r²SCAN run on InAlN2 (space group Cm) finished: cell parameter a = 12.12 angstrom, cell parameter along the b axis = 3.306 angstrom, lattice parameter c = 5.783 angstrom, density ρ = 5.496 g/cc, mean nearest-neighbour distance = 1.958 angstrom, angle β between the conventional lattice vectors a and c = 117.7 deg
PBEsol run on Ca2CuO2Cl2 (space group I4/mmm), (001) in-plane biaxial strain of -1.2% finished: cell parameter a = 3.784 angstrom, lattice parameter c = 15.18 angstrom, density ρ = 3.769 g/cc, mean nearest-neighbour distance = 2.302 angstrom, minimum first-shell coordination distance d_min of O = 1.892 angstrom, longest O bond length in the first coordination shell = 1.892 angstrom; vs experiment: unstrained Ca2CuO2Cl2 (tetragonal K2NiF4-type, I4/mmm): a = 3.867, c = 15.041 Å (300 K, diffraction)
PBEsol run on YbMn2SbBi (space group P3m1), uniaxial [0001] strain of -0.8% finished: cell parameter a = 4.404 angstrom, lattice parameter c = 7.281 angstrom, density ρ = 8.332 g/cc, mean nearest-neighbour distance = 2.734 angstrom, minimum first-shell coordination distance d_min of Yb = 3.112 angstrom, longest Yb bond length in the first coordination shell = 3.140 angstrom
r²SCAN run on Ge6SiC5 (space group Cm), at a pressure of 4 GPa finished: cell parameter a = 11.69 angstrom, cell parameter along the b axis = 3.067 angstrom, lattice parameter c = 9.533 angstrom, density ρ = 5.597 g/cc, mean nearest-neighbour distance = 1.894 angstrom, minimum first-shell coordination distance d_min of C = 1.489 angstrom